Crystal	Space group	Case	Functional	Remark	Result	expt.
CaAl2Ge2	P-3m1	-	r²SCAN	-	DOS within ~0.2 eV of EF 0.062 states/eV per atom	-
SrCa₃Zn₂N₄	Amm2, no. 38	-	PBEsol	-	volume 17 A^3/atom	-
TiCuAl₂	R3m, no. 160	-	PET-OMAD-S (machine-learned potential)	-	incompressibility 101 GPa	-
Na3As-type Na₃P	-	-1% biaxial strain in the (0001) plane	r²SCAN	-	lowest optical phonon frequency at Γ (imaginary shown as negative) 76.80 cm⁻¹	-
Ru2RhAg	P3m1	-	PBEsol	without LO-TO splitting	highest-frequency Γ mode without LO–TO splitting 262 cm⁻¹	-
rock-salt BaSe	Fm3̄m, no. 225	-2% uniaxial strain along [111]	GW (G0W0 from PBE)	-	calculated Eg 3.0 eV	unstrained BaSe (NaCl type, Fm-3m): band gap 3.42 eV (single crystal, 2 K, indirect, X conduction band to Gamma valence band)
3C-SiC	-	at 8 GPa	HSE06@PBE	-	calculated Eg 2.2 eV	SiC (cubic 3C zincblende, F-43m) at ambient pressure: band gap 2.4 eV
Sc2InAlN4	R-3m	-	PET-OMAD-S (machine-learned potential)	without LO-TO splitting	highest-frequency Γ mode without LO–TO splitting 665 cm⁻¹	-
sphalerite-type CdSe	-	-	PET-OMAD-S (machine-learned potential)	-	aggregate compressional wave velocity VP 3.543 km s⁻¹; shear sound speed (polycrystalline) 1.615 km s⁻¹; θD^el 178.2 K	CdSe (P63mc): longitudinal speed of sound 3.63 km/s, Debye temperature 181 K; CdSe (hexagonal, class 6mm, P63mc): transverse speed of sound 1540 m/s, or 1.54 km/s (piezoelectrically stiffened shear mode v4D)
MoTaCN	P3m1, no. 156	-	PBEsol	-	basal-plane ρe-ph at 300 K 38.94 uOhm cm; c-axis electron-phonon resistivity at 300 K 45.98 uOhm cm; electron-phonon coupling constant λ 0.671; electronic mean free path ℓ at 300 K 4.257 nm	-
Na3As-type Na₃Sb	-	-	PBE	-	hole effective mass (harmonic mean over directions) 0.194 mₑ	-
W₅Ti₃	R32, no. 155	-	r²SCAN	without LO-TO splitting	highest-frequency Γ mode without LO–TO splitting 322 cm⁻¹	-
wurtzite SiGe	P63mc	-	PBEsol	-	incompressibility 81 GPa	-
breithauptite (NiSb)	P6₃/mmc, no. 194	-	optB88-vdW	-	DOS within ~0.2 eV of EF 0.569 states/eV per atom; mean Fermi speed 6.288 10⁵ m/s	-
B2 CoAl	Pm-3m	+1.6% biaxial strain in the (001) plane, other dimensions held	PBEsol	-	basal-plane ρe-ph at 300 K 4.264 uOhm cm; c-axis electron-phonon resistivity at 300 K 4.430 uOhm cm; electron-phonon coupling constant λ 0.069; electronic mean free path ℓ at 300 K 57.30 nm	unstrained CoAl (Pm-3m): resistivity 16.6 μΩ cm
rock-salt PbSe	Fm-3m	+1.2% uniaxial strain along [001]	r²SCAN	-	hole effective mass (harmonic mean over directions) 0.134 mₑ; strain energy 1.554 meV atom⁻¹; longitudinal stress in uniaxial tension (+) or compression (−) 1.401 GPa	unstrained PbSe (Fm-3m): hole mass 0.34 m_e (300 K)
MgO	-	-	PBEsol on HSE06 bands+SOC	-	μn (directional avg., T = 300 K) 303.1 cm²/(V s)	electron mobility 10 cm²/(V s) (rocksalt, 300 K, Hall mobility)
stannite Cu₂ZnGeS₄	I4̄2m, no. 121	-	PET-OMAD-S (machine-learned potential)	-	volume 18 A^3/atom	-
BN	P6₃/mmc, no. 194	-	r2SCAN+D3(BJ)	-	volume 5 A^3/atom	BN (F-43m): volume 5.91 Å³/atom (diffraction)
layered LiRhO₂	R3̄m, no. 166	-3% biaxial strain in the (0001) plane	PBEsol	-	strain along the (0001) plane normal 2.950 %	-
SrAs₂O₆	P3̄1m, no. 162	-	PBEsol	without LO-TO splitting	highest-frequency Γ mode without LO–TO splitting 727 cm⁻¹	-
B2 PdCu	Pm3̄m, no. 221	-	PBEsol	-	bulk resistivity at room temperature 4 uOhm cm	resistivity 5.48 μΩ cm (polycrystal, 295 K, resistometry)
graphite (C)	P6₃/mmc, no. 194	+3% shear strain between [1-100] and [11-20]	rev-vdW-DF2	-	strain energy 9.894 meV atom⁻¹; shear stress τ 12.71 GPa	-
tetragonal Pt₂Si	-	at 1.5 GPa	PBEsol	-	a 3.922 Å; c-axis length 5.929 Å; D_calc 15.23 g/cm3; mean NN distance 2.458 Å; shortest Pt–X distance (X in the first shell) 2.458 Å; distance from platinum to the furthest atom in its first coordination sphere 2.965 Å	Pt2Si (I4/mmm) at ambient pressure: density 16.268 g/cm³ (X-ray); Pt2Si (ZrH2 type, I4/mmm) at ambient pressure: a = 3.93, c = 5.92 Å
L11 PtCu	-	at 15 GPa	r²SCAN	-	c-axis resistivity–mean free path product 14.62 10⁻¹⁶ Ω m²	-
scheelite-type HfSiO₄	-	-	PBE	-	volume 10 A^3/atom	HfSiO4 (I41/amd): volume 10.73 Å³/atom (diffraction)
ordered Cd₀.₅Mg₀.₅Se	P3m1, no. 156	-	PET-OMAD-S (machine-learned potential)	-	incompressibility 47 GPa	-
AuCu3-type ScIn₃	Pm3̄m, no. 221	-	PBE	-	volume 23 A^3/atom	volume 22.18 Å³/atom (diffraction)
ZnO	-	-	AM05	-	volume 12 A^3/atom	volume 11.80 Å³/atom (diffraction)
Sr₂TeO	P4/mmm, no. 123	-	PBEsol	doubtful: the cell and its end members may not have kept one structure	excess enthalpy over a mechanical mixture of Fm3̄m SrO and Fm3̄m SrTe 593.9 meV atom⁻¹	-
Ru4Al3Si	Im-3m	-	PBEsol	-	E_form -0.7 eV atom⁻¹	-
InAl₂N₃	I4̄m2, no. 119	-	r²SCAN	-	E_form -1.1 eV atom⁻¹	-